DFT results

With SevenNet-l3i5 (machine-learned potential), we obtain for rock-salt tin telluride (remark: doubtful: it includes the strain energy of another functional's geometry) an energy relative to the Cmcm structure of -38.47 meV/atom.

With PBEsol, we obtain for IrNiGeSi (Pmn2_1) a density of states within about 0.2 eV of the Fermi level of 0.188 states/eV per atom.

Calculations on BaSr4 (R-3m) with PBEsol yield a volume of 53 Å³ per atom.

Calculations on Bi2RuAlO6 (C2/m) with MACE-MPA-0 (machine-learned potential) yield a lowest optical phonon at the zone centre (negative if imaginary) of -165.6 cm⁻¹.

Calculations on YAl2N3 (P3m1) with LAK yield a formation energy of -1.3 eV per atom.

Calculations on CuRh2Se4 (Fd-3m) (+1% biaxial strain in the (110) plane, other dimensions held) with PBEsol yield a mean distance to the nearest neighbour of 2.424 Å, a shortest distance from Rh to its first shell of neighbours of 2.477 Å and a longest distance from Rh to its first shell of neighbours of 2.479 Å.

Calculations on a sheet of MnBi2Te4 (+6% biaxial strain in its plane) with rSCAN yield an electron affinity of 4.7 eV.

With PBE, we obtain for CsAu3Se2 (P-3m1) (-2.25% biaxial strain in the (10-10) plane) an energy relative to the unstrained cell of 0.988 meV/atom and a mean in-plane stress, positive in tension of -0.182 GPa.

Calculations on ilmenite cadmium metastannate (on the lattice of CaSnO3) with HSE06@PBE yield a calculated band gap of 2.6 eV. When unstrained CdSnO3 (ilmenite, R-3) is measured, the band gap is 3.07 eV.

Calculations on Ga3AlAs2Sb2 (Cm) with SevenNet-0 (machine-learned potential) yield a volume of 27 Å³ per atom.

Calculations on rock-salt niobium nitride with PBEsol yield a volume of 11 Å³ per atom. In experiments on NbN (Fm-3m), the volume is 10.47 Å³/atom (diffraction).

With PBE+U, we obtain for BaLaMnO4 (Aem2) a largest spin moment on one atom of 3.980 μB.

With PET-OMat-S (machine-learned potential), we obtain for rhombohedral iron(III) fluoride (R-3c) (+1.5% biaxial strain in the (0001) plane) a highest zone-centre vibration of the computed cell of 624.7 cm⁻¹, an energy relative to the unstrained cell of 0.754 meV/atom and a mean in-plane stress, positive in tension of 0.574 GPa.

Calculations on simple cubic tin with PW91 yield a volume of 29 Å³ per atom. In the lab, Sn (I41/amd) shows a volume of 27.05 Å³/atom (diffraction).

With PBEsol, we obtain for GaAl5P6 (Pmm2) (on the lattice of GaAl5As6) a lowest optical phonon at the zone centre (negative if imaginary) of 86.17 cm⁻¹, a mean electronic relative permittivity of 9.147 and a long-wavelength refractive index (mean over directions) of 3.025.

Calculations on Lu2Co12As7 (P-6) with PBE yield a formation energy of -0.5 eV per atom.

With PW91, we obtain for PtPd2NiSi4 (Pm) (-0.8% biaxial strain in the (001) plane) a volume of 15 Å³ per atom.

With PBEsol, we obtain for NbRuCo (Imma) a volume of 14 Å³ per atom.

Calculations on Cu2InGaO4 (P-3m1) (on the lattice of Cu2InAlO4) with GW (G0W0@PBEsol) yield a calculated band gap of 1.8 eV.

With optB88-vdW, we obtain for lutetium(III) telluride (Lu2Te3) (R-3c) (remark: doubtful: the cell isn't fully relaxed) an electron effective mass of 0.49 electron masses.

With rVV10, we obtain for GeScSbS4 (R3m) a formation energy of -0.9 eV per atom.

With WC, we obtain for Ti2CO (P-6m2) a density of states within about 0.2 eV of the Fermi level of 0.440 states/eV per atom and a mean Fermi velocity of 2.675 10⁵ m/s.

With PBE+U, we obtain for Cs3YV2O8 (P-3m1) a calculated gap between filled and empty bands at the mesh's k-points, which can be wider than the band gap (0 if under 0.1 eV) of 3.38 eV.

Calculations on Pb2SnTiO6 (Pmm2) (+4.5% shear strain between [100] and [010]) with HSEsol yield a calculated band gap of 3.0 eV.